compound & symmetry & system & method & remark & result & experiment \\
\hline
TaV$_2$Ni & Ama2, no. 40 & - & SOGGA & - & density of electronic states g(E) within roughly 0.4 eV on either side of the Fermi level 1.254 states/eV per atom; mixing energy relative to Ta$_3$Ni and V$_3$Ni in the Pm-3n structure 31.49 meV per atom & - \\
Sr$_4$SbTe$_2$Cl & I4/mmm, no. 139 & - & SevenNet-0 (machine-learned potential) & - & B$_0$ 36 GPa & - \\
Ga$_3$Se$_2$S & P3m1, no. 156 & Te incorporated on the Se sublattice (site 4 of 4), 1 in 12 & rVV10 & - & substitution energy 0.65 eV & - \\
Ba$_6$Ag$_5$Ga & C2/m, no. 12 & neutral Ag vacancy (site 1 of 3), 24-atom cell, from the pure elements & rev-vdW-DF2 & doubtful: it includes the strain energy of another functional's geometry & formation energy E$_f$ 0.62 eV & - \\
chalcopyrite silver selenogallate & - & Te incorporated on the Ga sublattice, 10% Te & HSE06 & - & calculated widest band gap in the vicinity of the Fermi level 0.951 eV; calculated ε(lowest unoccupied) − ε(highest occupied) 0.951 eV; total magnetization of the cell 1 μB; maximum local spin moment 0.290 μB & undoped AgGaSe2 (I-42d): band gap 1.79 eV (single crystal, 80 K, optical absorption edge) \\
MnGa$_5$ & Cm, no. 8 & - & r2SCAN & - & total magnetization of the cell 10.76 μB; maximum local spin moment 2.856 μB & - \\
Sc$_4$PdGa$_3$ & P4/mmm, no. 123 & (110) slab, 7.0 Å film & HSE12 & doubtful: the k-mesh, or the interpolation on it, may be too coarse & work function Φ 3.90 eV & - \\
RhCu$_4$Al$_5$ & - & (110)-oriented slab, about 9 Å thick ({310} on the underlying cubic axes), with Ag for the outermost Cu & AM05 & - & density of electronic states g(E) within roughly 0.2 eV on either side of the Fermi level 0.342 states/eV per atom & - \\